DFT results

potassium lithium mercury fluoride KLiHgF<sub>6</sub> in P312, no. 149
functional: DFT-PBEsol
calculated E<sub>gap</sub>: 0.00 eV

Nb2IrPd in P4/mmm
functional: DFT-PBEsol
remark: without LO-TO splitting
ω<sub>max</sub>(Γ): 231 1/cm

La2NBi in P4/nmm, (100) surface, 4.8 Å film
functional: BEEF-vdW
EA: 2.87 eV

intermetallic Ba<sub>8</sub>Au<sub>5</sub>Ag in I-4, no. 82, neutral Ag on the Au site (site 1 of 2), 28-atom supercell, referenced to the pure elements
functional: r2SCAN+SOC
remark: doubtful: it includes the strain energy of another functional's geometry
formation enthalpy: 1.17 eV

K5AuCl4 in C2/m
functional: DFT-r2SCAN
electron effective mass: 0.85 m_0

Zn<sub>2</sub>AcPN<sub>4</sub> in I-42m, no. 121, neutral vacant N site, 32-atom host supercell
functional: DFT-HSE06
remark: doubtful
net magnetic moment of the simulation cell (spin only): 0.499 Bohr magnetons
maximum local spin moment: 0.046 Bohr magnetons

MgCu2Zn4 in R-3m, (0001) surface, 12.4 Å film
functional: BEEF-vdW
average DOS within approximately ±0.2 eV of the Fermi level: 0.298 states/eV per atom

CaMg5Pt6 in Cmmm, (010) surface, 19.1 Å film
functional: DFT-HSE06
vacuum work function: 3.95 eV

AlSrSiH, slab model of the (11-20) surface, t ≈ 8 Å, outermost H atoms replaced with Br
functional: DFT-r2SCAN
ionization potential (IP): 4.52 eV

intermetallic AuCu<sub>3</sub>Al<sub>2</sub> in I4<sub>1</sub>/amd, no. 141, (001) slab, 23.0 Å thin film
functional: DFT-PBEsol
remark: doubtful
average DOS within approximately ±0.2 eV of the Fermi level: 0.257 states/eV per atom

β-PtO2 in Pnnm, (100) surface, 8.9 Å film
functional: DFT-PBEsol
calculated E<sub>gap</sub>: 0.00 eV
experimental value: PtO2 (P-3m1): band gap 1.3 eV (film, optical)

intermetallic Rh<sub>2</sub>PdSn in I4/mmm, no. 139
functional: PET-OMAD-S (machine-learned potential)
B<sub>0</sub>: 198 GPa